Simulation summary

crystal & symmetry & case & theory & remark & result & lab value \\
\hline
Sc2CoAs & Amm2 & (010) surface, 10.7 Å film & HSE06 & - & calculated Eg 0.00 eV & - \\
BeNaP & No. 129 & - & PET-OMat-S (machine-learned potential) & - & cell volume per atom 15.9 Å^3/atom & - \\
Nb2Cu3O8 & No. 2 & - & N12-SX & not the ground state & largest on-site spin moment 0.744 μB & ordered moment 0.69 μB (triclinic, polar helicoidal magnetic phase, powder, for Cu, 1.6 K) \\
Rh2RuZr3 & No. 164 & (10-10) face, 11.9 Å thick & PET-OMAD-S (machine-learned potential) & - & surface energy σ 1.73 J m-2 & - \\
ordered Zr0.5Ti0.5B2 & No. 191 & - & r²SCAN & - & lattice parameter along the a axis 3.095 Å; c 6.791 Å; density 5.373 g cm⁻³; mean nearest-neighbor separation 2.014 Å; minimum distance between any two atoms 1.787 Å & - \\
Ag5Pd2 & No. 12 & Pd_Ag (q = 0) defect (site 1 of 3), cell size N_atoms = 28 & r2SCAN+SOC & - & electronic density of states near the Fermi level (within about 0.4 eV) 0.266 states/eV per atom & - \\
CoHfSi2 & No. 63 & - & AM05 & doubtful: it includes the strain energy of another functional's geometry & formation enthalpy -0.75 eV atom⁻¹ & - \\
Zn6CdSe3Te4 & No. 160 & Te_Se (q = 0) defect (site 1 of 3), cell size N_atoms = 42 & HSE06 & - & calculated maximum gap around the Fermi energy 1.097 eV; calculated electronic gap between occupied and empty levels 1.097 eV & - \\
trirutile-type Bi2MgO6 & - & N_O defect (site 1 of 2), substitution level 1/24 & SevenNet-l3i5 (machine-learned potential) & - & substitution energy E_sub 4.37 eV & - \\
Mn4NiAuN2 & P-6m2 & (11-20) surface, 4.2 Å film & PBEsol & doubtful & mean nearest-neighbor separation 2.029 Å; height difference between the highest and lowest nuclei in the film 2.937 Å; minimum distance between any two atoms 1.869 Å & - \\
SnCdO3 & No. 62 & vanadium substitutional on tin, substitution level 1/8 & DD-r2SCANH & - & calculated electronic gap between occupied and empty levels 3.160 eV; net spin magnetization integrated over the cell 1 μB; largest on-site spin moment 0.886 μB & - \\
ZnCu3Ca2 & No. 194 & (10-10) face, 4.6 Å thick & WC & doubtful: it includes the strain energy of another functional's geometry & surface energy σ 1.04 J m-2 & - \\
NbTa3N4O4 & No. 8 & - & PBEsol & doubtful & direction-averaged hole mass mh (harmonic mean) 1.089 m0 & - \\
Pd2PtCo3 & No. 12 & - & PBEsol & - & electronic density of states near the Fermi level (within about 0.2 eV) 1.030 states/eV per atom; spin polarisation in the vicinity of the Fermi level -70.11 %; GH 89.43 GPa; polycrystalline Young's modulus (Hill) 237.3 GPa; largest on-site spin moment 1.889 μB; isotropic Poisson ratio (VRH) 0.327 & - \\
UPS & No. 129 & (100) face, 7.4 Å thick & PBEsol & - & magnetic moment 0.61 μB/atom & - \\
cubic TiS2 & - & - & HSE06 & - & calculated Eg 0.25 eV & TiS2 (C6 (CdI2 type), P-3m1): optical gap 0.7 eV (298 K, near-stoichiometric, slightly Ti-rich) \\